We ran r2SCAN+rVV10 on K₇TaAs₄ [Pmn2₁] and found that its mean atomic volume is 31.6 Å³ per atom. Experimentally, K7TaAs4 (Pmn21) has a volume of 32.23 Å³/atom (diffraction).

We ran r2SCAN+rVV10 on ordered K₀.₅Na₀.₅H [I4̄m2] and found that its density is 1.49 g/cm³ and its cohesive energy (E_coh) is 1.91 eV per atom.

We ran r2SCAN+rVV10 on In₂(CH₃)₄(B₁₂H₁₂) [C2/m] and found that its ΔHf is -0.16 eV per atom.

We ran r2SCAN, at 300 K with vibrations on CaAgAs [Pnma] and found that its vibrationally corrected r²SCAN volume at 300 K is 21.86 Å³ per atom. In the lab, CaAgAs (P-62m) shows a volume of 21.32 Å³/atom (diffraction).

When ScPt [Cmcm] is calculated with r2SCAN, the mean atomic volume is 18.6 Å³ per atom. Experimentally, ScPt (Pm-3m) has a volume of 17.48 Å³/atom (diffraction).

When HoScB₄ [Pmmm] is calculated with a learned potential, quasi-harmonic to first order, on a structure that the potential relaxed and DFT didn't, the coefficient of linear thermal expansion parallel to c at 300 K (machine learning force field) is 7.2 10⁻⁶/K.

We ran HSE06 on Rb₂GeBr₄ [I4/mmm] and found that its calculated bandgap energy is 1.55 eV.

When KY3Zn4Te2 [R-3m] is calculated with r2SCAN, the ΔHf is -0.91 eV per atom.

When SrAlSn [P6₃mc] is calculated with r2SCAN, the ΔHf is -0.50 eV per atom.

We ran PBEsol on Sc₂OsAg₂ [I4/mmm] and found that its electrical resistivity due to phonon scattering at 300 K along the least resistive direction is 9.31 uOhm cm, its resistivity anisotropy ρ_max/ρ_min is 2.31, its Ziman resistivity ρe-ph at T = 77 K is 2.40 uOhm cm, its temperature coefficient of resistivity (TCR) due to electron-phonon scattering at 300 K is 0.364 % per K, its electron momentum relaxation time at 300 K (Drude model) is 20.4 fs and its plasma frequency (PBEsol) is 4.00 eV.

We ran r2SCAN+rVV10 on Lu₂Ni₂Pb [Cmmm] (wavelength: 633, thickness: 10) and found that its minimum principal-axis plasma energy ħω_p,min is 2.90 eV, its ratio of the second-largest to the largest principal plasma energy is 0.93, its reflectance R at λ = 633 nm is 55 %, its plasmonic FOM (−Re ε/Im ε) at 633 nm is 0.21, its L* is 76 and its a* (CIE 1976 L*a*b*) is 6.

We ran r2SCAN on Li2HgSn [Fm-3m] and found that its ΔHf is -0.34 eV per atom.

When LiNb(BO₃)₂ [R3̄] is calculated with r2SCAN, the density is 3.67 g/cm³, the energy relative to the most stable decomposition products is 69 meV atom⁻¹ and the cohesive energy (E_coh) is 6.38 eV per atom.

When Ba₃Al₂Si₂ [Immm] is calculated with r2SCAN, the electrical resistivity due to phonon scattering at 300 K along the least resistive direction is 42.66 uOhm cm, the resistivity anisotropy ρ_max/ρ_min is 22.59, the electrical resistivity due to phonon scattering at 77 K, calculated with Ziman's formula and the r2SCAN functional is 14.65 uOhm cm, the phonon-limited (1/ρ)(dρ/dT) at T = 300 K from r2SCAN is 0.36 % per K, the Drude mean free time of electrons at 300 K from the r2SCAN functional is 12.3 fs and the Drude plasma frequency calculated with r2SCAN is 2.13 eV.

We ran r2SCAN on AgAuCl₄ [I4̄] (remark: or more) and found that its electron effective mass in the heaviest direction is 50 m₀ and its m*_max (electrons and holes, all directions, r²SCAN) is 50 m₀.

When MnTlAs [P4/nmm] is calculated with HSE06, the calculated min. direct gap is 0.65 eV.

We ran evGW0 from PBE on RbN3 [Cmcm] and found that its evGW0 direct band gap is 7.94 eV.

When PbZrO₃ [R3̄c] is calculated with r2SCAN, the calculated bandgap energy is 3.20 eV.

When Ba2SrI6 [I4/mmm] is calculated with r2SCAN+rVV10, the density is 4.58 g/cm³, the energy relative to the most stable decomposition products is 46 meV atom⁻¹ and the cohesive energy (E_coh) is 3.68 eV per atom.

When NbRhZn₂ [F4̄3m] is calculated with r2SCAN, the density is 9.25 g/cm³, the energy relative to the most stable decomposition products is 85 meV atom⁻¹, the cohesive energy (E_coh) is 4.03 eV per atom and the D(EF) is 0.07 per eV per atom.

We ran the Bethe-Salpeter equation (on r2SCAN's bands) on KSrSF [P4/mmm] and found that its lowest singlet exciton binding energy from the Bethe–Salpeter equation is 0.752 eV, its energy of the first bright exciton relative to the lowest singlet exciton is 0.000 meV, its total oscillator strength per unit volume of the lowest-energy bright exciton is 1.60 per nm³, its lowest bright exciton oscillator strength for optimally polarised light is 2.4 per nm³ and its singlet–triplet exchange splitting of the lowest exciton is 160.0 meV.

When AgHF₂ [P4/mmm] is calculated with r2SCAN+D4, the minimum energy spacing between the highest and second-highest valence bands near the band edge is 0.00 eV, the hole effective mass in the lightest direction is 1.86 m₀, the hole effective mass in the heaviest direction is 26.34 m₀ and the energy separation to the next band at the valence band maximum is 0.23 eV.

We ran HSE06 on CaZnPCl [P6₃mc] and found that its calculated min. direct gap is 3.17 eV.

We ran r2SCAN+rVV10 on LuIn₈P₉S₃₆ [I4̄] and found that its total magnetic moment per atom is 0.00 μB per atom.